1. defect chalcopyrite Al2HgS4: AFQMC on the volume (with the RPA's size correction and r2SCAN's curve) volume from auxiliary-field quantum Monte Carlo 22.16 Å³/atom, auxiliary-field QMC bulk modulus B 45 GPa; vs observed: volume 22.07 Å³/atom (diffraction)